DFT results

Crystal	Space group	Case	Method	Remark	Result	measured
Sc2O2Se	P-3m1, No. 164	-	HSE06	-	calculated direct gap Eg^dir 2.93 eV	-
CdSiAsP	I212121	-	HSE06	-	calculated direct gap Eg^dir 1.86 eV; mass density 4.54 g/cm3; E_compound − E_competing phases 7 meV/atom	-
Li2C2	Immm, No. 71	-	HSE06	-	calculated direct gap Eg^dir 4.73 eV	-
AlInLiSi2N5	P21, No. 4	-	HSE06	-	calculated direct gap Eg^dir 4.79 eV; mass density 4.28 g/cm3; E_compound − E_competing phases 34 meV/atom	-
VMgO3	Cmcm, No. 63	-	r2SCAN+U	-	calculated direct gap Eg^dir 2.53 eV	-
TbH3	C2/m, No. 12	-	HSE06	4f levels left out	calculated direct gap Eg^dir 1.91 eV	-
MnGeSi2N5	P21/m, No. 11	-	r²SCAN	-	calculated direct gap Eg^dir 2.11 eV	-
chalcopyrite CuInSe2	I-42d	-	HSE06	-	calculated direct gap Eg^dir 0.78 eV; calculated band gap including spin-orbit coupling 0.69 eV	band gap = 1.04 eV (chalcopyrite, 300 K), band gap = 0.98 eV (chalcopyrite)
MgBe3O4	Pna21	-	HSE06	-	calculated direct gap Eg^dir 7.69 eV; mass density 3.08 g/cm3; E_compound − E_competing phases 55 meV/atom	-
VTi6O12	P1, No. 1	-	HSE06	-	calculated direct gap Eg^dir 1.52 eV; mass density 4.60 g/cm3; E_compound − E_competing phases 50 meV/atom	-
GaFe3K4O8	Cc, No. 9	-	PBE0	-	calculated direct gap Eg^dir 5.12 eV; mass density 3.53 g/cm3; E_compound − E_competing phases 37 meV/atom	-
YMo2N5	Pbcn	-	r²SCAN	-	calculated direct gap Eg^dir 1.49 eV	-
Zr2TiO6	P21/c	-	r²SCAN	-	calculated direct gap Eg^dir 3.67 eV	-
Al2NaSb2O6F	R32, No. 155	-	HSE06	-	calculated direct gap Eg^dir 4.64 eV	-
HfNiAc2SbAsF4	P3m1, No. 156	-	HSE06	-	calculated direct gap Eg^dir 1.42 eV; mass density 8.65 g/cm3	-
CaCl2F8	P4/mcc	-	HSE06	-	calculated direct gap Eg^dir 5.43 eV	-
BeCN2	R-3m	-	HSE06	-	calculated direct gap Eg^dir 5.08 eV	-
AlN	Pa-3, No. 205	-	HSE06	-	calculated direct gap Eg^dir 3.56 eV	AlN (F-43m): smallest direct gap = 5.93 eV (film, spectroscopic ellipsometry)
Si4C3NF	Pnma, No. 62	-	HSE06	-	calculated direct gap Eg^dir 2.71 eV	-
WVN3	Pca21, No. 29	-	r2SCAN+rVV10	-	calculated direct gap Eg^dir 0.24 eV	-
PdInF5	Pnna	-	r²SCAN	-	calculated direct gap Eg^dir 2.26 eV	-
MnFeO3H	Pnma, No. 62	-	r2SCAN+U+rVV10	-	calculated direct gap Eg^dir 1.23 eV	-
Mg2TaO4	P2	no spin	r²SCAN	-	calculated direct gap Eg^dir 1.07 eV	-
Ce2CoSe4	Pc	-	HSE06	-	calculated direct gap Eg^dir 2.03 eV	-